Calculated properties

Q: What does EAM (force field) give for CoPt2Ni in Cmmm (+1% biaxial strain in the (010) plane)?
A: The volume per atom is 12.8 A^3/atom.

Q: What does PET-OMAD-S (machine-learned potential) give for Hf3TiAlSi3 in Pm?
A: The volume per atom is 16.7 A^3/atom.

Q: What does PET-OMat-S+D3(BJ) (machine-learned potential) give for Al2O3 in Pna21?
A: The volume per atom is 9.1 A^3/atom.
Experiment gives it a volume of 8.97 Å³/atom (diffraction).

Q: What does PBEsol give for ThCr2Si2-type BaPd2As2?
A: The volume per atom is 20.7 A^3/atom.

Q: What does RPBE give for Sr2GaSbO6 in Fm-3m (+1% biaxial strain in the (110) plane)?
A: The volume per atom is 13.5 A^3/atom.

Task: estimate the PBEsol result for Ti4Hf4CN7 in Amm2 (at 10 GPa).
Answer: volume per atom 10.2 A^3/atom

Q: What does SevenNet-l3i5+D3(BJ) (machine-learned potential) give for brookite TiO2 in Pbca?
A: The volume per atom is 10.8 A^3/atom.
As measured, TiO2 (Pbca) has a volume of 10.72 Å³/atom (diffraction).

Task: estimate the PBE result for Hf5Al2C3 in R-3m (at 12 GPa).
Answer: volume per atom 14.8 A^3/atom

Task: estimate the PBEsol result for InNbO2S2 in P21 (-0.8% biaxial strain in the (001) plane).
Answer: volume per atom 15.6 A^3/atom

Task: estimate the PBE result for GeSiO4 in C2 (-1.5% uniaxial strain along [100]).
Answer: volume per atom 15.8 A^3/atom

Q: What does SevenNet-l3i5 (machine-learned potential) give for NiAuSn8 in C222 (+2.4% biaxial strain in the (100) plane)?
A: The volume per atom is 25.2 A^3/atom.

Q: What does LDA give for MoReS4 in P-6m2?
A: The volume per atom is 16.5 A^3/atom.

Task: estimate the PBEsol result for Sc2Cd3SnO8 in Cm (+2% uniaxial strain along [001]).
Answer: volume per atom 13.9 A^3/atom

Task: estimate the PBE result for ordered InP0.5As0.5 in R3m.
Answer: volume per atom 28.0 A^3/atom

Q: What does GFN1-xTB (tight binding) give for ordered Sn0.125Ge0.25Si0.625 in R3m?
A: The volume per atom is 23.6 A^3/atom.

Task: estimate the Stillinger-Weber (force field) result for ordered Cd0.2Zn0.8S in R3m.
Answer: volume per atom 20.7 A^3/atom

Q: What does EAM (force field) give for beta-cobalt metal?
A: The volume per atom is 11.2 A^3/atom.
Measurements on Co (Fm-3m) find a volume of 11.13 Å³/atom (291 K, diffraction).

Q: What does PET-OMat-S (machine-learned potential) give for gadolinium ferrite in Pm-3m (at 20 GPa)?
A: The volume per atom is 10.1 A^3/atom.
Experiment gives GdFeO3 (Pnma) at ambient pressure a volume of 11.50 Å³/atom (diffraction).

Q: What does PBE give for Ga2AlAs3 in I-4m2 (+2% uniaxial strain along [110])?
A: The volume per atom is 23.9 A^3/atom.

Task: estimate the PBE result for monoclinic disodium carbonate.
Answer: volume per atom 12.0 A^3/atom
When it is measured, the volume is 11.52 Å³/atom (diffraction).

Q: What does PBE give for Li4SbNbO6 in C2?
A: The volume per atom is 10.9 A^3/atom.

Q: What does SevenNet-l3i5 (machine-learned potential) give for In2GaAl3P3As3 in Cm?
A: The volume per atom is 24.0 A^3/atom.

Task: estimate the PBE result for Hf2NbTiO8 in P-4m2.
Answer: volume per atom 10.8 A^3/atom

Q: What does optB88-vdW+U give for B3 magnesium monoxide?
A: The volume per atom is 12.0 A^3/atom.
Measurements on MgO (Fm-3m) find a volume of 9.35 Å³/atom (300 K, diffraction).

Q: What does MACE-MPA-0 (machine-learned potential) give for AlB3N4 in P-43m?
A: The volume per atom is 7.1 A^3/atom.

Q: What does PBEsol give for Lu6ZnInC2 in P4/mmm?
A: The volume per atom is 20.8 A^3/atom.

Task: estimate the SevenNet-0 (machine-learned potential) result for IrNi3Si4 in Pm (+0.75% biaxial strain in the (010) plane).
Answer: volume per atom 12.8 A^3/atom

Task: estimate the PBEsol result for NaLaZr2O6 in Fm-3m.
Answer: volume per atom 13.9 A^3/atom

Task: estimate the revPBE+D3(BJ) result for pyrite-type zinc diselenide in Pa-3.
Answer: volume per atom 20.0 A^3/atom

Task: estimate the PET-OMat-S (machine-learned potential) result for Sr2TiSnO6 in P4/m (-1.5% biaxial strain in the (110) plane).
Answer: volume per atom 12.8 A^3/atom

Q: What does PBEsol give for Na4AgTl3 in P-4m2?
A: The volume per atom is 24.5 A^3/atom.

Q: What does PBE+U give for CaRhCrO4 in P212121?
A: The volume per atom is 13.2 A^3/atom.